Simulation summary

Q: What does DFT (LDA) give for zinc-blende cadmium(II) selenide?
A: The atomic volume is 27 Å³ per atom.
As measured, CdSe (P63mc) has a volume of 28.05 Å³/atom (diffraction).

Task: estimate the DFT-PBE result for FeNi2O4 [Fd-3m] (-1.5% biaxial strain in the (001) plane) (remark: doubtful).
Answer: average DOS within approximately ±0.4 eV of the Fermi level 0.748 states/eV per atom